First-principles data

We ran DFT-r2SCAN on C15 TaCo2 (space group Fd-3m) and found that its spin moment of Co is 1.51 μB.
When B33 HfPt is calculated with rVV10, the volume is 19 Å³/atom. Experiment gives HfPt (Pm-3m) a volume of 16.85 Å³/atom (diffraction).
We ran DFT-PBEsol on chalcopyrite ZnGeP2 (space group I-42d) and found that its formation energy is -0.2 eV/atom. Experimentally, it has a formation enthalpy of -96.7 kJ/mol.
We ran OFR2 on AgGeYb (space group P-62m, no. 189) and found that its elastic constant C33 is 115 GPa, its elastic constant C44 is 54.4 GPa and its elastic constant C66 is 33.5 GPa. Measurements on AgGeYb (P-62m) find a C33 of 39.7 GPa (ZrNiAl type, single crystal, 4.2 K, ultrasonic phase comparison), a C44 of 34.4 GPa (single crystal, 4.2 K, zero magnetic field, ultrasonic phase comparison) and a C66 of 25 GPa (ZrNiAl type, single crystal, 4.2 K, ultrasonic phase comparison).
When cubic AgCl6Cs2Sb (geometry: r2SCAN-rVV10) is calculated with DD-RSH-CAM with spin-orbit coupling, the calculated band gap is 3.2 eV.
When BiEuO9W2 (space group Pnma, no. 62) is calculated with optB88-vdW, the formation energy is -2.4 eV/atom.
When P2Se6Sn2 (space group P2_1/c, no. 14) is calculated with SCAN, the lattice constant a is 6.884 Å, the lattice constant b is 7.831 Å, the lattice constant c is 12.068 Å and the cell angle β is 124.42 degrees. Measurements on it find a = 6.81, b = 7.679, c = 11.706 Å (diffraction structure determination, on the paper's own axes).
When La3LuSe6 (space group Pnnm, no. 58) is calculated with DFT-HSE06, the volume is 27 Å³/atom. In experiments on La3LuSe6 (Pnnm), the volume is 26.68 Å³/atom (193 K, diffraction).
When rocksalt OSr is calculated with SCAN, the bulk modulus is 99 GPa. In experiments on it, the bulk modulus is 88 GPa (ultrasonic pulse-echo).
When full-Heusler Ni2SnZr is calculated with RPBE, the longitudinal speed of sound is 4.82 km/s, the transverse speed of sound is 2.28 km/s and the Debye temperature is 298 K. In experiments on Ni2SnZr (Fm-3m), the Debye temperature is 318 K (Heusler).
When BiMn2O5 (space group Pbam) is calculated with PBE0, the isotropic shear modulus is 74.9 GPa, the isotropic Young's modulus is 191 GPa, the isotropic Poisson's ratio is 0.275, the elastic constant C11 is 155 GPa, the elastic constant C12 is 105 GPa and the elastic constant C13 is 77.4 GPa.
When chalcopyrite CuFeS2 is calculated with MS2 (remark: without LO-TO splitting), the highest zone-center phonon is 365 cm-1.